Computed values

orthorhombic ThFeAl (No. 74)
functional: r²SCAN
net moment: 0.00 μB/atom

Ca$_{3}$Al$_{2}$Ge$_{3}$O$_{12}$ garnet
functional: r²SCAN
shear modulus: 94 GPa
Young's modulus: 234 GPa

hexagonal MgTi$_{5}$Ga$_{3}$ (No. 193)
functional: PBEsol+DMFT at 600 K with a fixed double counting
magnetic ions' share of the states at the poorer edge of the gap by DMFT, taken as 0 if there is no gap or a wide band sets it: 0.00 %

K2CaBr4 (Pbam), (111) surface
functional: r²SCAN
surface energy: 0.22 J/m2

CuHgTe2 (I-42d), (110) surface
functional: r²SCAN
work function: 5.34 eV

MnNb2O6 (Pbcn)
functional: r²SCAN
volume: 11.7 Å³/atom
expt.: volume 11.73 Å³/atom (diffraction)

PtGeTe (P213)
functional: AMSET (on r2SCAN's bands)
mobility of electrons in the cell: 183.3 cm²/(V s)
mobility of holes in the cell: 949.8 cm²/(V s)

monoclinic RbFeTi$_{3}$O$_{8}$ (No. 8)
functional: r2SCAN+U
bulk modulus: 144 GPa

TaWO5 (C2/c)
functional: r2SCAN+U
density: 8.67 g/cm³
energy above competing phases: 29 meV/atom

tetragonal Ca$_{2}$SbH (No. 129)
functional: diffusion Monte Carlo on cohesion (with LDA's fixed nodes, against r2SCAN)
correction by diffusion Monte Carlo to the cohesive energy: -0.15 eV per atom

double perovskite Ba$_{2}$CaTeO$_{6}$ (111)
functional: r²SCAN
surface energy: 1.22 J/m2

rocksalt barium telluride (No. 225)
functional: r²SCAN
density: 4.99 g/cm³
cohesive energy: 4.27 eV/atom
expt.: density 5.13 g/cm³ (298 K), cohesive energy 707 kJ/mol (heats of formation)